First-principles data

With r²SCAN0, we obtain for cesium antimony iodide (Cs3Sb2I9) in P-3m1 a theoretical direct band gap of 2.68 eV.
With rev-vdW-DF2, we obtain for cesium hexafluorohafnate (Cs2HfF6) in P-3m1 a length of lattice vector a of 6.376 Å and a lattice constant c of 4.982 Å. When it is measured, a = 6.39, c = 5 Å (hexagonal, powder, X-ray diffraction card).
With BEEF-vdW, we obtain for Cr3Ir in Pm-3n (remark: in its own antiferromagnetic order) a magnetic moment of 0.00 μB/atom.
With optB88-vdW, we obtain for PtGd in Pnma a length of lattice vector a of 7.168 Å, a cell parameter along the b axis of 4.510 Å and a lattice constant c of 5.643 Å. Measurements on it find a = 7.088, b = 4.499, c = 5.591 Å (polycrystal, diffraction, on the paper's own axes).
With HSEsol, we obtain for orthorhombic dinickel silicide a bulk modulus B0 of 217 GPa. As measured, it has a bulk modulus of 147 GPa (Pbnm, third-order Birch-Murnaghan fit to 75 GPa, X-ray diffraction).
With r²SCAN+D4, we obtain for Ca5(PO4)3F in P63/m a bulk modulus B0 of 98 GPa. Experimentally, Ca5(PO4)3F (P63/m) has a bulk modulus of 94 GPa (apatite, powder, natural mineral, isotropic compact, extrapolated from high pressure to full density, ultrasonic wave propagation).
With LC-ωPBE, we obtain for Mo3Fe2O8 in P6_3mc (after r2SCAN+U structural relaxation) a theoretical band-gap energy of 7.67 eV. Experimentally, it has a band gap of 1.0 eV (polar hexagonal A2Mo3O8 (kamiokite type), single crystal, optical transmittance).
Calculations on Au2Zr in I4/mmm with r²SCANh yield an average volume per atom of 18.7 A^3/atom.
Calculations on α-ferric oxide in R-3c with r2SCAN (remark: in its own antiferromagnetic order) yield a magnetic moment of 0.00 μB/atom. Measurements on it find a saturation moment per atom of 0.002 μB (α (hematite), in a saturating field, along perpendicular to [111], weak ferromagnetic moment of canted antiferromagnet).
With HISS, we obtain for half-Heusler NiYSb (structure relaxed at the r²SCAN level) a theoretical band-gap energy of 0.44 eV.
With r²SCANh, we obtain for iridium diselenide (IrSe2) in Pnma a theoretical band-gap energy of 0.75 eV. As measured, it has an optical gap of 1.0 eV (orthorhombic, polycrystal, p-type, approximate value).
Calculations on alamosite (lead metasilicate) with MACE-MPA-0 (a learned potential that was trained on PBE), at its own relaxed structure and not DFT's yield an average volume per atom of 15.7 A^3/atom. Experiment gives it a volume of 14.79 Å³/atom (diffraction).
With PBEsol, we obtain for C-type scandium oxide a bulk modulus B0 of 179 GPa. In experiments on it, the bulk modulus is 188 GPa (isothermal).
Calculations on tungsten oxytetrachloride (WOCl4) in I4 with revPBE yield an average volume per atom of 51.6 A^3/atom. When it is measured, the volume is 23.94 Å³/atom (diffraction).
Calculations on scheelite-type CaMoO4 in I41/a (on the r2SCAN structure) with G₀W₀@HSE06 yield a theoretical direct band gap of 6.07 eV. When it is measured, the band gap is 3.87 eV (powder, optical band gap).
With BLYP, we obtain for rock-salt LaTe in Fm-3m an elastic tensor component C33 of 113 GPa, an elastic tensor component C44 of 9.3 GPa and an elastic tensor component C66 of 9.3 GPa.
Calculations on claudetite I (arsenic trioxide) (cell and ions relaxed in r2SCAN+rVV10) with G₀W₀@HSE06 yield a theoretical direct band gap of 6.52 eV. When it is measured, the band gap is 4.0 eV (monoclinic).
With PBE+D3, we obtain for delafossite cuprous chromite an elastic tensor component C33 of 477 GPa, an elastic tensor component C44 of 31.2 GPa and an elastic tensor component C66 of 59.0 GPa. Measurements on it find a C33 of 470 GPa (experimental value quoted from Aktas et al.).
With B3LYP, we obtain for B2 MgY in Pm-3m an elastic tensor component C33 of 57.6 GPa, an elastic tensor component C44 of 39.9 GPa and an elastic tensor component C66 of 39.9 GPa. As measured, it has a C44 of 39 GPa.
With PBE, we obtain for olivine-type Mg2GeSe4 an average volume per atom of 24.7 A^3/atom.
With rev-vdW-DF2, we obtain for hcp hafnium in P6_3/mmc a length of lattice vector a of 3.173 Å and a lattice constant c of 5.020 Å. In the lab, Hf (P63/mmc) shows a = 3.188, c = 5.042 Å (hexagonal, 293 K).
With HSE06, we obtain for L12 Rh3Zr in Pm-3m a formation energy of -0.89 eV/atom.
Calculations on ZnErCsSe3 in Cmcm with r²SCAN+rVV10 yield an average volume per atom of 29.1 A^3/atom. When it is measured, the volume is 29.45 Å³/atom (153 K, diffraction).
With B3LYP, we obtain for Heusler GaNbNi2 in Fm-3m an average volume per atom of 13.5 A^3/atom.